Simulation summary

LiGdF4 (space group I41/a) / DFT (LDA) / elastic stiffness coefficient c33: 173 GPa / elastic stiffness coefficient c44: 38.8 GPa / elastic stiffness coefficient c66: 23.4 GPa
nickel orthosilicate spinel / r2SCAN+D3 / elastic stiffness coefficient c33: 387 GPa / elastic stiffness coefficient c44: 104 GPa / elastic stiffness coefficient c66: 104 GPa [measured: C44 106 GPa (single crystal, 293 K, Brillouin spectroscopy)]
zinc-blende InP (space group F-43m) / optB88-vdW / elastic stiffness coefficient c33: 86.3 GPa / elastic stiffness coefficient c44: 40.2 GPa / elastic stiffness coefficient c66: 40.2 GPa [measured: C44 45.6 GPa]
pyrochlore ytterbium titanate / r2SCAN+D3 / elastic stiffness coefficient c33: 372 GPa / elastic stiffness coefficient c44: 106 GPa / elastic stiffness coefficient c66: 106 GPa
rhombohedral B4C (space group R-3m) / AM05 / elastic stiffness coefficient c33: 524 GPa / elastic stiffness coefficient c44: 138 GPa / elastic stiffness coefficient c66: 189 GPa
hexagonal rhenium diboride (space group P63/mmc) / r2SCAN0 / elastic stiffness coefficient c33: 1158 GPa / elastic stiffness coefficient c44: 301 GPa / elastic stiffness coefficient c66: 266 GPa [measured: C33 1023 GPa (hexagonal ReB2 type, 295 K, resonant ultrasound spectroscopy), C44 269 GPa (hexagonal ReB2 type, 295 K, resonant ultrasound spectroscopy), C66 241 GPa (hexagonal ReB2 type, 295 K, resonant ultrasound spectroscopy)]
hexagonal vanadium diboride / HSE06+D3 / elastic stiffness coefficient c33: 615 GPa / elastic stiffness coefficient c44: 282 GPa / elastic stiffness coefficient c66: 339 GPa
Ca(OH)2 (calcium hydroxide) (space group P-3m1) / HSE06+D3 / elastic stiffness coefficient c33: 54.6 GPa / elastic stiffness coefficient c44: 14.2 GPa / elastic stiffness coefficient c66: 38.6 GPa [measured: C33 35.4 GPa (single crystal, Brillouin scattering), C44 12 GPa (single crystal, Brillouin scattering), C66 36.3 GPa (single crystal, Brillouin scattering)]
calcite (calcium carbonate) / optB88-vdW / elastic stiffness coefficient c33: 87.9 GPa / elastic stiffness coefficient c44: 35.5 GPa / elastic stiffness coefficient c66: 47.6 GPa [measured: C33 85.3 GPa (calcite, single crystal), C44 33.5 GPa (calcite), C66 46 GPa (Brillouin scattering)]
indium vanadate-III / r2SCANh / elastic stiffness coefficient c33: 156 GPa / elastic stiffness coefficient c44: 51.1 GPa / elastic stiffness coefficient c66: 38.0 GPa
cubic Laves phase HfV2 / DFT (PBEsol) / elastic stiffness coefficient c33: 163 GPa / elastic stiffness coefficient c44: 2.3 GPa / elastic stiffness coefficient c66: 2.3 GPa [measured: C44 17 GPa (200 K, sound velocity)]
Zr2SnC MAX phase (space group P63/mmc) / rVV10 / elastic stiffness coefficient c33: 227 GPa / elastic stiffness coefficient c44: 87.8 GPa / elastic stiffness coefficient c66: 77.6 GPa
ZrW2O8 (zirconium tungstate) (space group P213) / r2SCAN+D3 (remark: D3 may have made this false) / elastic stiffness coefficient c33: 155 GPa / elastic stiffness coefficient c44: 26.4 GPa / elastic stiffness coefficient c66: 26.4 GPa [measured: C44 26.2 GPa (alpha, cubic, single crystal, 300 K, pulse-echo ultrasound)]
NaAl11O17 (sodium beta-alumina) (space group P63/mmc) / LAK / elastic stiffness coefficient c33: 278 GPa / elastic stiffness coefficient c44: 41.4 GPa / elastic stiffness coefficient c66: 107 GPa [measured: C33 230 GPa (beta alumina, single crystal, optical interferometry), C44 45 GPa (beta alumina, single crystal, optical interferometry), C66 108 GPa (beta alumina, single crystal, optical interferometry)]
rock-salt YbS (space group Fm-3m) / AM05 / elastic stiffness coefficient c33: 188 GPa / elastic stiffness coefficient c44: 41.0 GPa / elastic stiffness coefficient c66: 41.0 GPa
Co3O4 (space group Fd-3m) / DFT (PBEsol) / elastic stiffness coefficient c33: 333 GPa / elastic stiffness coefficient c44: 87.4 GPa / elastic stiffness coefficient c66: 87.4 GPa